In the lab, BaSe (Fm-3m) at ambient pressure shows a volume of 35.94 Å³/atom (diffraction). Calculations on rock salt barium monoselenide (under 1 GPa) with PBE+D3(BJ) yield an atomic volume of 35 Å^3/atom.
With PBE, we obtain for BaAl2ZrO6 (space group #123) an atomic volume of 11 Å^3/atom.
Calculations on TaNb3C2N2 (space group #8) (uniaxial [010] strain of -2%) with LDA yield an atomic volume of 12 Å^3/atom.
Calculations on indium gallium zinc oxide (InGaZnO4) (space group #160) (-1.5% (0001) biaxial strain) with PET-OMAD-S (machine-learned potential) yield an atomic volume of 12 Å^3/atom.
Calculations on 2H-WTe2 (space group P63/mmc) (-1.5% biaxial strain in the (0001) plane) with PBE+rVV10L yield an atomic volume of 25 Å^3/atom.
Experimentally, unstrained La2NiO4 (Cmce) has a volume of 13.39 Å³/atom (diffraction). With PBEsol, we obtain for La2NiO4 (space group Fmmm) (+2.4% biaxial strain in the (110) plane) an atomic volume of 13 Å^3/atom.
Calculations on NiAg (space group #166) with EAM (force field) yield an atomic volume of 15 Å^3/atom.
With PET-OMat-S (machine-learned potential), we obtain for HfNb4C2N3 (space group #160) (+0.8% (0001) biaxial strain) an atomic volume of 11 Å^3/atom.
Measurements on unstrained NiGe (Pnma) find a volume of 13.40 Å³/atom (diffraction). Calculations on orthorhombic nickel monogermanide (space group #62) (-0.8% (001) biaxial strain) with PET-OMAD-S (machine-learned potential) yield an atomic volume of 13 Å^3/atom.
Calculations on IrPtGe2 (space group #31) with PET-OMat-S (machine-learned potential) yield an atomic volume of 16 Å^3/atom.
With MACE-MPA-0 (machine-learned potential), we obtain for NdAuSn (space group #186) an atomic volume of 25 Å^3/atom.
Calculations on SnRuSe4 (space group #65) with PBE yield an atomic volume of 25 Å^3/atom.